DFT results

BaGa2Te4 (Cccm) | BEEF-vdW | formation energy per atom: -0.82 eV atom⁻¹
ZrSnPt3Se10 (P3m1, #156), at a pressure of 1.5 GPa | r²SCAN+D3(BJ) | (V − V_0)/V_0: -3.938 %
ZrTi3Au4Al4 (C2/m, #12) | GGA-PBEsol | transverse elastic wave velocity in the polycrystal: 2.484 km/s | θ_D from the mean sound velocity: 325.5 K
BaMg2Sb2 (I4/mmm, #139) | vdW-DF2 | volume per atom: 33.2 A^3/atom [experimental value: BaMg2Sb2 (P-3m1): volume = 31.92 Å³/atom (diffraction)]
Sc6Cu4AlIn (I4/mmm, #139) | HSE | volume per atom: 18.6 A^3/atom
GeGa2O4 (Ama2, #40), (010) biaxial strain, ε = -1% | HSE | calculated E_g (direct): 4.731 eV
GaSiO3 (P-31m, #162) | HSE | calculated band gap: 5.44 eV
LiMn3S4F2 (P-3m1), -2% uniaxial strain along [11-20] | r²SCAN+rVV10 | magnetic moment: 1.20 Bohr magnetons per atom
LaLuZrGa2 (I-4m2, #119), at a pressure of 4 GPa | PET-OMat-S (machine-learned potential) | volume per atom: 23.5 A^3/atom
MoNi6Al (P4/mmm, #123) | PET-OMat-S (machine-learned potential) | bulk elastic modulus: 199 GPa
BaCaSe2O6 (R-3) | r²SCANh+SOC | calculated band gap: 5.58 eV
Ti2Si (P63/mmc, #194) | LDA | formation energy per atom: -0.71 eV atom⁻¹
SnGe3Pb8 (P3m1, #156) | PET-MAD-S 1.6 (machine-learned potential) | volume per atom: 36.2 A^3/atom
NbTiSi (I4/mmm, #139), at the lattice parameters of ZrTiSi | PET-OMat-S (machine-learned potential) (remark: without LO-TO splitting) | highest-frequency Γ mode without LO–TO splitting: 328 cm-1
Cd2Br3Cl3 (C2, #5), at a pressure of 1 GPa | GGA-PBEsol | (V − V_0)/V_0: -19.89 %
Ag2Al2TeSe3 (C2) | HSE12s | calculated band gap: 2.28 eV
YSc2InN4 (P4mm, #99) | MS0 | CBM effective mass: 0.32 m₀
Mg2ZnCdTe4 (Pm) | PBEsol+D3(BJ) (remark: doubtful: it includes the strain energy of another functional's geometry) | energy relative to the composition-weighted average of MgCdTe2 and MgZnTe2 in their Pmn21 forms: 3.110 meV per atom
CdHe2TiF6 (Fm-3m, #225) | SevenNet-l3i5 (machine-learned potential) (remark: without LO-TO splitting) | highest-frequency Γ mode without LO–TO splitting: 630 cm-1
Hf5ZrO6 (P-6), +1.5% shear strain between [1-100] and [0001] | HISS (remark: doubtful) | calculated E_g (direct): 0.302 eV
In2GaAlSb4 (P-4m2, #115) | mTASK | CBM effective mass: 0.05 m₀
In5SnSb3Te (P1, #1), -3.6% uniaxial deformation along [010], cell otherwise fixed | r²SCAN+SOC (remark: doubtful: the gap is so narrow that the bands may be crossed or inverted) | calculated E_g (direct): 0.027 eV
BaC2 (C2/c, #15) | HSE | calculated band gap: 3.29 eV
Mg3RhAg2 (P4/mmm, #123) | PET-MAD-S 1.6 (machine-learned potential) | elastic stiffness constant C44: 61.49 GPa | ν_H: 0.271 | polycrystalline longitudinal elastic wave velocity v_l: 4.544 km/s | transverse elastic wave velocity in the polycrystal: 2.546 km/s | θ_D from the mean sound velocity: 330.0 K